Simulation summary

[MS2] wurtzite indium antimonide (P6_3mc, #186): average volume per atom = 34.5 Å³/atom [experimental value: InSb (F-43m): volume 33.85 Å³/atom (diffraction)]
[WC] tetragonal Pb2SSe (P4/mmm, #123), +3% uniaxial strain along [001]: average volume per atom = 28.2 Å³/atom
[PET-OMat-S (machine-learned potential)] orthorhombic CsCu2I3 (Cmcm, #63), +0.75% biaxial strain in the (010) plane: average volume per atom = 38.1 Å³/atom [experimental value: unstrained CsCu2I3 (Cmcm): volume 35.30 Å³/atom (diffraction)]
[PET-OMat-S (machine-learned potential)] Ge2BiSb3Te8 (Cm): average volume per atom = 31.3 Å³/atom
[GGA-PBE] monoclinic Mn3MoO8 (P2/m, #10), -2% biaxial strain in the (001) plane: average volume per atom = 9.7 Å³/atom
[GGA-PBEsol] rocksalt lanthanum monotelluride (Fm-3m, #225): average volume per atom = 32.6 Å³/atom [experimental value: volume 32.91 Å³/atom (diffraction)]
[r²SCAN] tetragonal AlAs2Ga2Sb (I-4m2, #119): average volume per atom = 24.8 Å³/atom
[MACE-MPA-0 (machine-learned potential)] orthorhombic C4Ge3Si7 (Imm2, #44), -1.2% biaxial strain in the (001) plane: average volume per atom = 14.0 Å³/atom
[GGA-PBE] 4H-silicon carbide, at 4 GPa: average volume per atom = 10.4 Å³/atom [experimental value: SiC (R3m) at ambient pressure: volume 10.35 Å³/atom (diffraction)]
[GGA-PBE] tetragonal CdPbS2 (P4/mmm, #123), at 2 GPa: average volume per atom = 23.3 Å³/atom
[GGA-PBE] SnGeC14 (P-4m2), at 4 GPa: average volume per atom = 7.6 Å³/atom
[SevenNet-0 (machine-learned potential)] SiO2 (P6222), at 4 GPa: average volume per atom = 13.6 Å³/atom [experimental value: SiO2 (P6222) at ambient pressure: volume 13.23 Å³/atom (diffraction)]
[r²SCAN] Zn2SSe (P3m1): average volume per atom = 21.1 Å³/atom
[GGA-PBEsol] tetragonal CaF4Fe (I4/mcm, #140), +2.4% biaxial strain in the (001) plane: average volume per atom = 12.9 Å³/atom
[PET-OMAD-S (machine-learned potential)] monoclinic AsNb3P2 (Cm, #8), Cm order with 42% unlike pairs: average volume per atom = 16.1 Å³/atom
[PET-OMat-S (machine-learned potential)] hexagonal MnTe2Zr6 (P-62m, #189), +1.5% biaxial strain in the (10-10) plane: average volume per atom = 21.7 Å³/atom
[GGA-PBEsol] GaFeO3 (R-3), -1.5% uniaxial strain along [1-100]: average volume per atom = 9.8 Å³/atom
[GGA-PBE] orthorhombic platinum digermanide (PtGe2) (Pnnm, #58): average volume per atom = 18.2 Å³/atom [experimental value: volume 17.39 Å³/atom (diffraction)]
[PET-OMat-S (machine-learned potential)] tetragonal Ge3MgRh (I4mm, #107): average volume per atom = 18.7 Å³/atom
[PBE+D3(BJ)] monoclinic As2Sb2SeTe5 (Cm, #8): average volume per atom = 28.4 Å³/atom
[SevenNet-l3i5 (machine-learned potential)] zincblende zinc telluride: average volume per atom = 29.6 Å³/atom [experimental value: volume 28.22 Å³/atom (diffraction)]
[LDA] GeSc2Se2Te2 (I-4m2), -0.8% biaxial strain in the (001) plane: average volume per atom = 24.6 Å³/atom
[PET-OMAD-S (machine-learned potential)] cubic CGa4 (P-43m, #215), at 2 GPa: average volume per atom = 15.1 Å³/atom
[GGA-PBE] monoclinic titanium orthosilicate (TiSiO4) (C2, #5): average volume per atom = 18.9 Å³/atom
[LDA] rhombohedral CdF4Sn (R-3m, #166): average volume per atom = 14.1 Å³/atom
[GGA-PBEsol] trigonal CGe2Si3 (P3m1, #156): average volume per atom = 17.4 Å³/atom
[MACE-MPA-0 (machine-learned potential)] tetragonal Al5Ni2 (I4/mmm, #139), +1.2% uniaxial strain along [110]: average volume per atom = 14.0 Å³/atom
[GGA-PBE] ZrSn3S7Te (R3m): average volume per atom = 25.8 Å³/atom
[GGA-PBEsol] 1T-Li2MnO2: average volume per atom = 9.1 Å³/atom [experimental value: volume 9.38 Å³/atom (diffraction)]
[GGA-PBE] rhombohedral Mg2O5Zn3 (R-3m, #166), at 9 GPa: average volume per atom = 9.5 Å³/atom
[GGA-PBE] TiTaO4 (Pmn21): average volume per atom = 11.5 Å³/atom
[GGA-PBEsol] monoclinic C5HfNb2Ta2 (Cm, #8), +1.6% biaxial strain in the (001) plane: average volume per atom = 11.5 Å³/atom